Simulation summary

Ba3MoO6 [C2/m, #12], ε_biax = +0.75% in the (001) plane by r²SCAN (remark: without LO-TO splitting) → maximum zone-center phonon frequency (no LO-TO splitting) 757 cm^-1
gahnite (ZnAl2O4), -1.5% axial strain in the [111] direction by GGA-PBEsol (remark: without LO-TO splitting) → maximum zone-center phonon frequency (no LO-TO splitting) 759 cm^-1 [expt.: unstrained ZnAl2O4 (Fd-3m): highest zone-centre phonon 758 cm⁻¹ (single crystal, Raman)]